| compound | symmetry | system | functional | remark | result | experiment |
|---|---|---|---|---|---|---|
| rhombohedral Bi1 Cd2 Cl1 | R3m | at the lattice parameters of Hg2BiCl | PBE | - | mean nearest-neighbour (NN) spacing 2.873 Å; average Cd-site bond length (4 nearest neighbors) 2.950 Å | - |
| tetragonal O8 Si1 Ti1 Zr2 | I-4m2 | +2% (001) biaxial strain | rigid-ion Morse (force field) | - | strain energy per atom 13.94 meV/atom; ⟨σ∥⟩ (tension positive) 9.238 GPa | - |
| trigonal Ga1 In3 S1 Se3 | P3m1 | external pressure of 4 GPa | HSE06@PBE | - | theoretical direct band gap 1.271 eV | - |
| Ca2AuN | Fm-3m | - | PBE | - | lowest ω_opt(Γ) (< 0 if imaginary) -157.4 1/cm | - |
| monoclinic Ga1 In2 N6 Sc3 | Cm | - | PBEsol | - | average Sc-site bond length (4 nearest neighbors) 2.089 Å | - |
| tetragonal Al1 Cu1 O2 | P4mm | - | LDA | doubtful | N(E) within ~0.2 eV of EF 0.272 states/eV per atom | - |
| trigonal Nb2 O9 Pb3 Sn1 | P-3m1 | - | PBEsol | - | directional harmonic mean hole mass ⟨1/mh*⟩⁻¹ 1.454 mₑ | - |
| rhombohedral Ge3 Hf3 N8 | R-3m | - | PET-OMAD-S+D3(BJ) (machine-learned potential) | - | atomic volume 11.4 Å³/atom | - |
| Al4TeSe2S | P3m1 | on the lattice of Ga4TeSe2S | PBE+D3(BJ) | - | theoretical electronic band gap 0.89 eV | - |
| tetragonal Hf2 O8 Si1 Sn1 | I-4m2 | +3% (001) biaxial strain | LDA | - | directional harmonic mean hole mass ⟨1/mh*⟩⁻¹ 2.843 mₑ; strain energy per atom 23.55 meV/atom; ⟨σ∥⟩ (tension positive) 10.18 GPa | - |
| Y2S3 | - | sheet, on the lattice of Y2Se3 | PBE | - | E_vac − E_VBM 6.91 eV | - |
| Ba2ZnTeO6 | Fm-3m | -1% biaxial strain in the (001) plane | PBEsol | doubtful | directional harmonic mean hole mass ⟨1/mh*⟩⁻¹ 1.107 mₑ | - |
| orthorhombic Ba1 O6 Sr1 Ti2 | Amm2 | - | r2SCAN | - | theoretical electronic band gap 2.49 eV | Ba0.5Sr0.5TiO3 (alloy, Pm-3m): optical gap 3.2 eV (film, spin-coated at 8000 rpm on Si, annealed at 850 C, Tauc plot from reflectance) |
| trigonal As1 Ga3 N2 | P3m1 | - | PBE+SOC | doubtful: it includes the strain energy of another functional's geometry | formation energy from the elements -0.22 eV atom⁻¹ | - |
| monoclinic Fe1 O3 P1 | C2/m | - | rev-vdW-DF2 | not the ground state | formation energy from the elements -1.51 eV atom⁻¹ | - |
| tetragonal In2 Se4 Zn1 | I-4 | +2% (001) biaxial strain | PBEsol | - | atomic volume 26.9 Å³/atom | unstrained In2 Se4 Zn1 (I-4): volume 26.60 Å³/atom (diffraction) |
| HfSiO4 | Pmc21 | - | HSE06@PBE | - | theoretical electronic band gap 6.39 eV | HfSiO4 (amorphous): band gap 6.0 eV |
| Bi2SeTe2 | - | sheet, +2% uniaxial strain in its plane, at right angles to a shortest lattice vector | PBE | doubtful | E_vac − E_VBM 5.95 eV | - |
| Cu | - | - | LDA | - | atomic volume 10.8 Å³/atom | volume 11.58 Å³/atom (diffraction) |
| monoclinic Be2 S1 Te3 Zn2 | Cm | - | PBE0@PBE | - | theoretical direct band gap 2.883 eV | - |
| beta-Si3N4 | P63/m | started as P63 | vdW-DF | - | total energy with respect to the P63/m structure 0.00 meV/atom | - |
| hexagonal Mo2 S3 Se1 | P-6m2 | - | GFN1-xTB (tight binding) | doubtful: it relaxed to a cell whose proportions differ from the given one's by over 8% | atomic volume 18.5 Å³/atom | - |
| BaNi2P2 | I4/mmm | +1% biaxial strain in the (001) plane | PBEsol+SOC | - | theoretical electronic band gap 0.00 eV | unstrained BaNi2P2 (I4/mmm): band gap 0 eV (a metal, no gap) |
| monoclinic Pt1 S4 Ti1 | C2/m | external pressure of 3 GPa | PBE+D3(BJ) | - | N(E) within ~0.4 eV of EF 0.441 states/eV per atom | - |
| tetragonal O6 Ru1 Sr2 Zr1 | P4/mbm | - | MACE-MPA-0 (machine-learned potential) | - | atomic volume 13.5 Å³/atom | - |
| hexagonal Al1 As1 B1 N1 | P-6m2 | - | PBE+D3(BJ) | - | shear modulus (VRH average) 46.06 GPa; Young's modulus (Voigt–Reuss–Hill average) 116.1 GPa; elastic stiffness coefficient c11 400.5 GPa; elastic stiffness coefficient c12 144.2 GPa; elastic stiffness coefficient c13 5.25 GPa | - |
| orthorhombic In1 O6 Tl1 Zr2 | Amm2 | - | PBE | - | atomic volume 15.0 Å³/atom | - |
| CuAlSn | I4mm | on the lattice of CuInSn | PBEsol | - | mean nearest-neighbour (NN) spacing 2.753 Å; average Al-site bond length (13 nearest neighbors) 3.103 Å | - |
| rhombohedral C3 Ge4 Si4 Zr3 | R3m | - | r²SCAN+rVV10 | - | theoretical electronic band gap 0.00 eV | - |
| tetragonal Bi1 Ca2 Nb1 O6 | P4/mmm | - | PBE | - | volumetric mass density 5.231 g cm⁻³; mean nearest-neighbour (NN) spacing 2.229 Å; unit-cell parameter a 4.245 Å; unit-cell parameter c 8.421 Å; average Ca-site bond length (12 nearest neighbors) 2.995 Å | - |
| monoclinic Ga1 In1 Sb2 | Cm | -2.4% (100) biaxial strain | PBEsol | - | unit-cell parameter a 23.39 Å; cell parameter along the b axis 4.358 Å; unit-cell parameter c 7.563 Å; volumetric mass density 5.840 g cm⁻³; mean nearest-neighbour (NN) spacing 2.660 Å; shortest bond length from In to its first coordination sphere 2.755 Å | - |
| orthorhombic Cu1 O8 S2 Y1 | Amm2 | - | MACE-MPA-0 (machine-learned potential) | doubtful: it relaxed to a cell whose proportions differ from the given one's by over 8% | formation energy from the elements -1.87 eV atom⁻¹ | - |